| Compound | Symmetry | Case | experiment | Functional | Result |
|---|---|---|---|---|---|
| copper indium telluride | I-42d | - | band gap 0.93 eV (polycrystal, 295 K, diffuse reflectance) | r2SCAN+rVV10, corrected for spin-orbit coupling | computed least direct gap 0.28 eV |
| bixbyite indium oxide | Ia-3 | - | bulk modulus 184 GPa (powder, synchrotron XRD in diamond anvil cell at room temperature) | rVV10 | bulk modulus 144 GPa |
| Mn3B4 | Immm | - | formation enthalpy -236.4 kJ/mol (orthorhombic, 298 K) | BLYP | formation energy -0.28 eV per atom |
| filled skutterudite Fe4PrP12 | - | - | - | revPBE+D3 | elastic constant C33 371 GPa; elastic constant C44 124 GPa; elastic constant C66 124 GPa |
| CeWO4Cl | Pc | - | - | revPBE | spin moment of Ce 0.92 μB |
| 9R-BaRuO3 | R-3m | - | - | r2SCANh | computed band gap 1.20 eV |
| Hg3Cs2I8 | Cm | at the r2SCAN+rVV10 geometry | - | TASK | computed band gap 2.56 eV |
| YAG (YAG) | Ia-3d | - | formation enthalpy -7177 kJ/mol (298 K, calorimetry) | optB86b-vdW | formation energy -3.49 eV per atom |